Computed values

## CuPt-ordered Ga2PAs, (0001) biaxial strain, ε = +1%
PBE0@PBE results
computed smallest direct gap: 2.301 eV
expt.: GaP0.5As0.5 (alloy, F-43m): smallest direct gap = 2.04 eV (polycrystal, 1e+17 carriers per cm³, 300 K, electroreflectance)

## Cu4In3ScO8 in C2/m
DFT-LDA results
computed smallest direct gap: 0.777 eV

## Bi3SbTe6, atomically thin sheet
PW91 results
computed smallest direct gap: 1.170 eV

## Al2PAs in R3m, (11-20) biaxial strain, ε = -2.4%
PBE0@PBE results
computed smallest direct gap: 3.423 eV

## TiSiO4 in Cmmm, (010) biaxial strain, ε = +0.8%
TPSS results
computed smallest direct gap: 1.297 eV

## zinc-blende SnGe, 4 GPa
r²SCAN results
remark: doubtful: the gap is so narrow that the bands may be crossed or inverted
computed smallest direct gap: 0.090 eV

## GeC3O8 in C2
PBE0@PBE results
computed smallest direct gap: 7.148 eV

## Pb2STe in R-3m
PBEsol0 results
computed smallest direct gap: 1.413 eV

## H in I4/mmm, uniaxially strained by -2.4% along [001]
HSE results
computed smallest direct gap: 11.21 eV
expt.: unstrained H2 (solid, P63/mmc): optical gap = 11.1 eV (solid hydrogen, absorption edge, approximate)

## LiF in I4/mmm
HSE06@PBE results
computed smallest direct gap: 9.261 eV
expt.: LiF (NaCl structure, Fm-3m): band gap = 13.6 eV

## La2GeSiO7 in Cm
revPBE results
computed smallest direct gap: 4.481 eV

## FeSi-type RuSi in P213
DFT-LDA results
computed smallest direct gap: 0.313 eV
expt.: band gap = 0.31 eV (activated resistivity)

## Ta3Al3N8 in P-6
HSE06@PBE results
computed smallest direct gap: 3.098 eV

## willemite-II Si3N4, (110) biaxial strain, ε = -4.5%
GGA-PBE results
computed smallest direct gap: 3.802 eV
expt.: unstrained Si3N4 (Fd-3m): band gap = 4.85 eV (powder, soft X-ray emission and absorption)

## rhombohedral TiBaO3 in R3m, (0001) biaxial strain, ε = +1%
GW (G₀W₀@PBEsol) results
computed smallest direct gap: 4.804 eV
expt.: unstrained TiBaO3 (tetragonal, P4mm): smallest direct gap = 3.13 eV (single crystal, 298 K, from k^2 extrapolation, optical absorption edge)

## erniggliite (Tl2As2SnS6), uniaxial [0001] strain of +1.5%, laterally clamped
r²SCAN results
computed smallest direct gap: 1.430 eV
expt.: unstrained Tl2As2SnS6 (P-3): band gap = 1.68 eV (powder, diffuse reflectance)

## ZrPbO3 in Pnma
HSE06@PBE results
computed smallest direct gap: 3.854 eV

## Al2GaScN4 in Cm
HSE results
computed smallest direct gap: 4.386 eV

## zinc-blende InP
PBE+D4 results
computed smallest direct gap: 0.629 eV
expt.: band gap = 1.35 eV (sphalerite, at Γ)

## HfPtS4 in P2/m, -1.2% biaxial strain in the (100) plane
HSE06@PBE results
computed smallest direct gap: 1.769 eV

## Zn2SSe in P3m1, (0001) biaxial strain, ε = +3%
GW (G₀W₀@PBE) results
computed smallest direct gap: 2.325 eV

## wurtzite SiC
HSE06@PBE results
computed smallest direct gap: 5.071 eV
expt.: SiC (3C, F-43m): smallest direct gap = 6.0 eV (298 K)

## 2H-MoTe2, uniaxial [11-20] strain of +1.5%, laterally clamped
HSE results
computed smallest direct gap: 1.349 eV
expt.: unstrained MoTe2 (P63/mmc): smallest direct gap = 1.03 eV (room-temperature photoluminescence)

## InSc2YN4 in P4mm, 7.5 GPa
revPBE results
computed smallest direct gap: 0.454 eV

## TiAlSnLaO6 in F-43m
GGA-PBE results
computed smallest direct gap: 2.244 eV

## AlGa3N4 in P-43m
GW (G₀W₀@PBE) results
computed smallest direct gap: 3.657 eV
expt.: AlGa3N4 (alloy, P63mc): band gap = 3.95 eV (film, 106 nm, 300 K, spectroscopic ellipsometry)

## In3ScN4 in Pm
GGA-PBEsol results
computed smallest direct gap: 0.710 eV

## Ti4N4SO in Cm, +1.12% shear strain between [001] and [010]
GGA-PBE results
computed smallest direct gap: 2.106 eV

## HCoO2 in Pmn21, in the HFeO2 lattice
HSE03 results
computed smallest direct gap: 2.274 eV

## Mo3WO12 in Pm, +2.25% shear, axes [010] and [100]
rev-vdW-DF2 results
computed smallest direct gap: 2.239 eV

## AlInSb2 in P3m1
GW (G₀W₀@PBE) results
computed smallest direct gap: 0.731 eV

## SnSi2O6 in C2/c, (100) biaxial strain, ε = +1%
GGA-PBE results
computed smallest direct gap: 3.343 eV